Calculated properties

GGA-PBEsol predicts that tetragonal YC$_2$ (space group #139) (under biaxial strain of -1% in the (001) plane) has a theoretical band gap of 0.00 eV. When unstrained YC2 (I4/mmm) is measured, the band gap is 0 eV (a metal, no gap).